First-principles data

| Compound | Symmetry | System | Method | Remark | Result | measured |
|---|---|---|---|---|---|---|
| hexagonal YPd₂Al₃ | #191 | - | PBEsol | - | resistivity times mean free path, ρλ (in the basal plane) 12.81 10⁻¹⁶ Ω m²; resistivity times mean free path, ρλ (along c) 12.59 10⁻¹⁶ Ω m²; Poisson's ratio (Hill average) 0.259; longitudinal speed of sound in a polycrystal 5.952 km/s; transverse speed of sound in a polycrystal 3.393 km/s; elastic Debye temperature 434.9 K | - |
| cubic YPt₅ | #216 | - | MACE-MPA-0 (machine-learned potential) | - | volume 17.6 Å³/atom | - |
| orthorhombic KAgCu₂Br₄ | #23 | - | optB88-vdW | - | calculated band gap 1.44 eV | - |
| Rh2FeGa | P4/mmm | - | r2SCAN | - | lattice constant a 4.232 Å; lattice constant c 2.995 Å; density 10.26 g/cm³; mean distance to the nearest neighbour 2.592 Å; mean distance from Rh to its 8 nearest neighbours 2.592 Å | - |
| monoclinic CsTaOBr₂Cl₂ | #5 | - | PBEsol | - | bulk modulus 14 GPa | - |
| LaYTa2O8 | C2 | - | MACE-MPA-0 (machine-learned potential) | - | bulk modulus 138 GPa | - |
| tetragonal TiNbCoAl₅ | #123 | - | PBEsol | - | resistivity from phonons at 300 K (in the basal plane) 47.31 μΩ cm; resistivity from phonons at 300 K (along c) 44.14 μΩ cm; electron-phonon coupling constant λ 0.430; electrons' mean free path at 300 K 4.825 nm | - |
| Hf3RuN4 | Cmmm | on the lattice of Hf3TiN4 | LDA | - | density of states within about 0.2 eV of the Fermi level 0.580 states/eV per atom | - |
| monoclinic Be₂Si₂P₃Sb | #5 | - | HSE06 | - | energy of formation -0.29 eV/atom | - |
| orthorhombic Ca₃SiO | #74 | - | mBJ | - | calculated band gap 0.48 eV | band gap 0.87 eV (powder, diffuse reflectance) |
| hexagonal LaTeF | #194 | - | vdW-DF3-opt1 | doubtful: it includes the strain energy of another functional's geometry | energy of formation -2.87 eV/atom | - |
| hexagonal LaAuSi | #186 | - | HSE06 | - | calculated band gap 0.00 eV | - |